1. MnFe2Ni9 (Cmmm): DFT-PBEsol magnetic moment 1.2 μB per atom
2. K2CuFeH6 (P4/mmm): AM05 magnetic moment 0.2 μB per atom
3. FeMnPt$_2$ (I$\bar{4}$m2), uniaxial strain ε = -1% along [001]: LDA (VWN) magnetic moment 0.1 μB per atom
4. As$_2$CoMnSr (I$\bar{4}$m2), under biaxial strain of -0.8% in the (001) plane: RPBE (remark: doubtful) magnetic moment 0.3 μB per atom
5. CoFePt$_2$ (P4/mmm): DFT-PBEsol (remark: not the ground state) magnetic moment 0.0 μB per atom
6. NiO$_6$Ta$_2$ (P4$_2$/mnm): DFT-PBEsol magnetic moment 0.2 μB per atom
7. Co$_6$Pd (C2/m), under biaxial strain of -1% in the (100) plane: DFT-PBE magnetic moment 1.5 μB per atom
8. ReO3-type F$_3$Fe (Pm$\bar{3}$m), under biaxial strain of +1.6% in the (001) plane: DFT-r2SCAN magnetic moment 1.2 μB per atom
9. CuGe$_2$O$_5$Sn (P3m1), under biaxial strain of +1.5% in the (0001) plane: r²SCAN+rVV10 magnetic moment 0.0 μB per atom
10. TiBiFe2O6 (R3), -3% biaxial strain in the (11-20) plane: SCAN magnetic moment 0.0 μB per atom
11. Mo3ReS8 (P-6m2), +3% (0001) biaxial strain, out-of-plane dimension fixed: PBE+D3(BJ) magnetic moment 0.0 μB per atom
12. Se$_4$V$_2$Zn (Fd$\bar{3}$m): DFT (LDA) magnetic moment 0.6 μB per atom
13. Mn$_2$SSe (C2/m), ε = +1.6% along [001], all other strain components zero: DFT (LDA) magnetic moment 0.0 μB per atom
14. Cd$_2$Co$_3$Cu$_3$N$_2$ (P$\bar{4}$m2), (001)-plane biaxial strain: +2.4%, cell clamped out of plane: DFT-PBE magnetic moment 0.2 μB per atom
15. MnS$_2$ (Fd$\bar{3}$m), AFM, alternating (001) planes: DFT-PBEsol magnetic moment 0.0 μB per atom
16. Ba$_2$CoO$_6$W (Fm$\bar{3}$m), under biaxial strain of +1.5% in the (001) plane: DFT-PBEsol magnetic moment 0.3 μB per atom [measured: unstrained Ba2CoO6W (Fm-3m): saturation moment per atom 0.21 μB (in a saturating field, 1.6 K, pulsed-field magnetization)]
17. Bi$_2$FeO$_6$Ru (R3), [1$\bar{1}$00]–[0001] shear strain: +4.5%: DFT-PBEsol magnetic moment 0.4 μB per atom
18. Mo$_2$SSe$_7$V$_2$ (P3m1), with the lattice vectors of Nb$_2$Mo$_2$SSe$_7$: r²SCAN+rVV10 magnetic moment 0.2 μB per atom
19. TiSi2C2Sn (P3m1): DFT (LDA) magnetic moment 0.0 μB per atom
20. Co$_2$Cu$_2$Ni (R3m): DFT-PBEsol magnetic moment 0.7 μB per atom
21. FMnO (Pnma), under biaxial strain of -1% in the (100) plane: rev-vdW-DF2 magnetic moment 1.3 μB per atom
22. MoS$_3$SeV (P3m1): DFT-PBE magnetic moment 0.1 μB per atom
23. NiO (R$\bar{3}$m): AM05 magnetic moment 0.0 μB per atom
24. La3Ti2AlO9 (P-3m1), +1.5% shear strain between [0001] and [11-20]: DFT-PBE magnetic moment 0.1 μB per atom
25. F$_2$O$_5$Rb$_2$V$_2$ (C2/c): DFT-r2SCAN magnetic moment 0.0 μB per atom
26. HfMnSi (Pnma): DFT-PBE magnetic moment 0.5 μB per atom
27. sarcopside-type Ni$_3$O$_8$P$_2$ (P2$_1$/c), ε = +3% along [010], all other strain components zero: DFT-PBEsol magnetic moment 0.5 μB per atom
28. FeInLi$_2$O$_4$ (I$\bar{4}$m2), [100]–[001] shear strain: +2.4%: DFT (LDA) magnetic moment 0.3 μB per atom
29. B2 FeRh (Pm$\bar{3}$m): DFT-r2SCAN magnetic moment 2.2 μB per atom [measured: saturation moment per atom 1.85 μB (CsCl-type, polycrystal, 52.0 at.% Rh; high-temperature ferromagnetic phase, extrapolated to 0 K, magnetization)]
30. Ca3ZnMnO6 (R-3c): DFT-r2SCAN magnetic moment 0.0 μB per atom
31. C$_2$GeMn$_6$Sn (P4/mmm), uniaxial strain ε = +1% along [001]: DFT-PBE magnetic moment 0.6 μB per atom [measured: unstrained MnSn0.166667Ge0.166667C0.333333 (alloy, Pm-3m): saturation moment per atom 0.144 μB (1.8 K, isothermal magnetization M(H))]
32. Pb4FeRuTa2O12 (I4/mmm), -3% uniaxial strain along [100]: DFT-PBEsol magnetic moment 0.3 μB per atom